With BLYP, we obtain for CaC2-type LuC2 (I4/mmm) a V/N of 13 Å3/atom.
With PET-OMat, Reuss's bound at 300 K, on a structure that the potential relaxed and DFT didn't, we obtain for C-type O3Y2 a bulk modulus B0 of 132 GPa. In experiments on it, the bulk modulus is 150 GPa (cubic).
With HSE06, we obtain for KPb2Cl5 (P21/c) (remark: it relaxed far from the starting structure) a calculated minimum vertical gap between the valence and conduction bands of 4.77 eV. Experiment gives it a band gap of 4.79 eV (monoclinic).
With AM05, we obtain for cubic perovskite Cl3MnTl an isotropic modulus of rigidity of 17.1 GPa, a Young's modulus (isotropic average) of 44.3 GPa, an isotropic Poisson ratio ν of 0.293, a C11 of 60.0 GPa, a C12 of 23.6 GPa and a C13 of 23.6 GPa.
With HSEsol, we obtain for AsRb3S11Ta2 (Cc, no. 9) a calculated E_gap of 2.8 eV. In experiments on it, the optical gap is 2.21 eV (powder, electronic absorption spectroscopy).
With optB86b-vdW, we obtain for CuSe3Br (Pmna) a cell length a of 14.432 angstrom, a cell parameter along the b axis of 4.486 angstrom and a c-axis length of 7.677 angstrom. Experiment gives CuSe3Br (Pmna) a = 14.363, b = 4.488, c = 7.696 Å (diffraction, on the paper's own axes).
With PBEsol, we obtain for GaS9SbTb4 (Aea2, no. 41) (remark: 4f levels left out) a calculated minimum vertical gap between the valence and conduction bands of 2.15 eV. In experiments on it, the band gap is 2.44 eV (orthorhombic).
With HSEsol, we obtain for Fe3Al2Si3O12 (Ia-3d) an isotropic modulus of rigidity of 90.0 GPa, a Young's modulus (isotropic average) of 233 GPa, an isotropic Poisson ratio ν of 0.292, a C11 of 320 GPa, a C12 of 120 GPa and a C13 of 120 GPa. In the lab, it shows a shear modulus of 98 GPa (garnet, 298 K), a Young's modulus of 241.8 GPa (almandine), a Poisson's ratio of 0.27 (almandine), a C11 of 304.8 GPa (almandine garnet, single crystal, 293 K, natural garnet) and a C12 of 112.3 GPa (almandine garnet, single crystal, 293 K, natural garnet).